r²SCAN+rVV10 gives 2L-GeAsSe a separation energy per unit area of 0.275 J m-2, a shear-mode force constant per unit area of 21.8 GPa/nm and a vdW gap between facing atomic planes of 2.64 Å.

r²SCAN+rVV10 predicts that cubic BaSnO$_{3}$(110) on a cubic GaAs(110) substrate has a work of separation per unit area of 1.40 J m-2, a shortest interatomic distance across the interface of 1.94 Å and an interface dipole barrier of -0.817 eV.

HSE06 + spin-orbit coupling predicts that the junction between AlAs and Al$_{0.5625}$Ga$_{0.4375}$As$_{0.5625}$P$_{0.4375}$, pseudomorphic on AlAs$_{0.8125}$P$_{0.1875}$(001) has a conduction band offset of the second layer with respect to the first layer of 0.0597 eV, a valence band offset of the first layer with respect to the second layer of -0.0833 eV, a computed bandgap of the first layer of 1.94 eV and a computed bandgap of the second layer of 1.91 eV.

r²SCAN+rVV10 predicts that cubic Cu(111) on a tetragonal Sr$_{4}$P$_{2}$O(101) substrate, lattice match 3 (remark: this method failed a lab check: work of separation) has a work of separation per unit area of 1.58 J m-2.

r²SCAN+rVV10 with HSE06 band edges gives cubic ZnS(110) deposited on tetragonal CuAlS$_{2}$(110), lattice match 3 a valence band offset of the film with respect to the substrate of -0.724 eV and a conduction band offset of the film with respect to the substrate of -0.456 eV.

r²SCAN+rVV10 with HSE06 band edges gives P21/m V2O5(001) on Fm-3m Rb2Te(111) a valence band offset of the film with respect to the substrate of -2.34 eV and a conduction band offset of the film with respect to the substrate of -2.02 eV.

a dielectric-dependent hybrid + spin-orbit coupling predicts that Ba0.5Pb0.5SnO3/BaSnO3 on Ba0.5Pb0.5SnO3(001) (remark: this method failed a lab check: barrier for electrons) has a conduction band offset of the second layer with respect to the first layer of -0.267 eV.

r²SCAN+rVV10 gives cubic Ag(100) on a cubic Cu$_{3}$NbS$_{4}$(100) substrate, lattice match 4 (remark: this method failed a lab check: work of separation) a work of separation per unit area of 0.994 J m-2.

r²SCAN+rVV10 with HSE06 band edges gives Fm-3m NaH(100) on I-42d CuInS2(101) a valence band offset of the film with respect to the substrate of -0.651 eV and a conduction band offset of the film with respect to the substrate of 3.06 eV.

r²SCAN+rVV10 with HSE06 band edges gives trigonal AlAsO$_{4}$(0001) deposited on trigonal La$_{2}$O$_{3}$(0001) a valence band offset of the film with respect to the substrate of -1.85 eV and a conduction band offset of the film with respect to the substrate of -0.893 eV.

DFT (r2SCAN) gives yttrium iron silicide (YFe$_{2}$Si$_{2}$) in I4/mmm, #139 a magnetic moment of 1.0 μ_B/atom.

r²SCAN with HSE06 band edges predicts that Ti$_{5}$Si$_{3}$ on top of GaP(001) (remark: this method failed a lab check: a barrier's change between two contacts on one III–V crystal; this method failed a lab check: a barrier's change between two nitrides or other such compounds on Si or Ge) has an n-SBH of 1.22 eV and a p-SBH of 1.01 eV.

r²SCAN+rVV10 with HSE06 band edges predicts that rhombohedral Mo$_{3}$Te$_{4}$(11$\bar{2}$0)/orthorhombic Sb$_{2}$Se$_{3}$(100) (remark: this method failed a lab check: a barrier's change between two metals on one substrate) has an n-SBH of 0.539 eV and a p-SBH of 0.802 eV.

r²SCAN+rVV10 gives orthorhombic FeAs$_{2}$(010) on a trigonal SiO$_{2}$(10$\bar{1}$0) substrate a shortest interatomic distance across the interface of 1.94 Å.

r²SCAN+rVV10 gives Pm-3m NiAl(110) on Fm-3m RbBr(100) a shortest interatomic distance across the interface of 2.98 Å and an interface dipole barrier of 1.11 eV.

r²SCAN+rVV10 with HSE06 band edges predicts that orthorhombic Bi$_{2}$Al$_{4}$O$_{9}$(010) deposited on tetragonal CoF$_{2}$(100) has a valence band offset of the film with respect to the substrate of -0.506 eV and a conduction band offset of the film with respect to the substrate of -1.61 eV.

r²SCAN+rVV10 gives R-3m GeSb2Te4(0001) on P63mc ZnS(0001)A [4H polytype] a work of separation per unit area of 0.443 J m-2, a shortest interatomic distance across the interface of 2.61 Å and an interface dipole barrier of -0.136 eV.

DFT (r2SCAN) predicts that a (1 0 2) slab of Tc-Co-Al compound TcCoAl in I4mm, #107 has a surface energy σ of 2.5 J m-2.

r²SCAN+rVV10 with HSE06 band edges gives cubic Pd(100)/cubic Lu$_{2}$O$_{3}$(100) (remark: this method failed a lab check: a barrier's change between two metals on one substrate) an n-SBH of 3.28 eV and a p-SBH of 2.43 eV.

r²SCAN+rVV10 predicts that Cmcm NbB(010) on Ibam Ba2ZnBi2(010) has a shortest interatomic distance across the interface of 2.92 Å and an interface dipole barrier of 1.52 eV.

r²SCAN+rVV10 predicts that the Ag(001)/YTaO$_{4}$(010) (M′-fergusonite type) interface (remark: this method failed a lab check: a work of adhesion's change between two substrates) has an interface separation energy of 0.550 J m-2, an adhesion energy W$_{ad}$ (capped at twice the metal's surface energy) of 0.553 J m-2 and a Young contact angle θ$_{Y}$ of 125 deg.

r²SCAN+rVV10 with HSE06 band edges gives rhombohedral KErS$_{2}$(10$\bar{1}$4) deposited on orthorhombic BeO$_{2}$H$_{2}$(011) (remark: 4f levels left out) a valence band offset of the film with respect to the substrate of 2.49 eV and a conduction band offset of the film with respect to the substrate of -1.91 eV.

r²SCAN+rVV10 predicts that hexagonal Sr(10$\bar{1}$1) on a monoclinic Li$_{3}$TaO$_{4}$(010) substrate (remark: this method failed a lab check: work of separation) has a work of separation per unit area of 0.453 J m-2.

DFT (r2SCAN) predicts that Re on top of InAlAs$_{2}$(001) has an interfacial energy per unit area (γ$_{int}$) of 1.48 J m-2.

r²SCAN+rVV10 predicts that Im-3m Ta(110) on Fd-3m Ge(110) (remark: this method failed a lab check: work of separation) has a work of separation per unit area of 3.29 J m-2.

r²SCAN+rVV10 gives F-43m BN(110) on Fm-3m SrS(100) a work of separation per unit area of 0.344 J m-2, a shortest interatomic distance across the interface of 3.11 Å and an interface dipole barrier of 0.258 eV.

hybrid DFT (HSE06) predicts that BaTi$_{2}$O$_{5}$ (BT2) in C2, #5 has a computed energy band gap of 3.7 eV. Experimentally, it has a band gap of 3.4 eV (single crystal, optical absorption edge).

r²SCAN+rVV10 with HSE06 band edges gives cubic Ir$_{2}$P(110)/cubic MgAl$_{2}$O$_{4}$(110) (remark: this method failed a lab check: a barrier's change between two metals on one substrate) an n-SBH of 4.22 eV and a p-SBH of 3.05 eV.

r²SCAN+rVV10 with HSE06 band edges gives InSe(0001) (P6$_{3}$/mmc) deposited on tetragonal BaMoO$_{4}$(101) a valence band offset of the film with respect to the substrate of 1.25 eV and a conduction band offset of the film with respect to the substrate of -3.15 eV.

r²SCAN+rVV10 with HSE06 band edges predicts that Fm-3m Pt(110) on P-4m2 InGaP2(100) [zincblende (110)] (remark: this method failed a lab check: a barrier's change between two metals on one substrate) has an n-SBH of 0.957 eV and a p-SBH of 0.824 eV.

r²SCAN+rVV10 with HSE06 band edges predicts that hexagonal AlN(11$\bar{2}$0) deposited on monoclinic GdNbO$_{4}$(010) (remark: 4f levels left out) has a valence band offset of the film with respect to the substrate of 1.14 eV and a conduction band offset of the film with respect to the substrate of 1.59 eV.

r²SCAN+rVV10 with HSE06 band edges gives orthorhombic CsS(011) deposited on orthorhombic RuP$_{2}$(001), lattice match 2 a valence band offset of the film with respect to the substrate of -0.965 eV and a conduction band offset of the film with respect to the substrate of 0.693 eV.